How well do first-principles methods describe YbAu4 (I4/m)?

### Volume
| source | value | notes |
|---|---|---|
| r²SCAN+rVV10 | 18.63 Å³/atom | calculated |
| PBE | 19.61 Å³/atom | calculated |
| r2SCAN | 19.06 Å³/atom | calculated |
| measured | 18.13 Å³/atom | diffraction |